formula; space group; case; expt.; functional; remark; result
Pd5NiGe3; Amm2, no. 38; +2.4% [010] uniaxial strain; -; MACE-MPA-0 (machine-learned potential); -; average volume per atom 15.0 Å3/atom
MgCO3; Pnma; -; -; PBE; -; theoretical band gap 4.59 eV
C14 TaMn2; -; -; volume = 13.26 Å³/atom (diffraction); CHGNet 0.3.0 (machine-learned potential); -; average volume per atom 13.1 Å3/atom
Cd3SSeTe; P3m1; +1.5% biaxial strain in the (0001) plane; -; PBEsol0; -; theoretical minimum direct band gap 1.221 eV
chalcopyrite AgGaS2; I-42d; at 2 GPa; AgGaS2 (I-42d) at ambient pressure: volume = 21.15 Å³/atom (diffraction); CHGNet 0.3.0 (machine-learned potential); -; average volume per atom 21.3 Å3/atom
trigonal GST-147; -; under biaxial strain of +1% in the (0001) plane; -; rev-vdW-DF2; -; strain component in the direction normal to (0001) -1.101 %
Mo3ReS8; Imm2, no. 44; +1.5% [100] uniaxial strain; -; PBE+D3(BJ); doubtful; N(E) within ~0.4 eV of EF 0.256 states/eV per atom
GeSb2Se2Te2; -; sheet; -; rVV10; -; "cell parameter a 4.186 Å; cell length b 7.231 Å; average nearest-neighbor distance 2.862 Å; height difference Δz between the highest and lowest atoms 11.39 Å"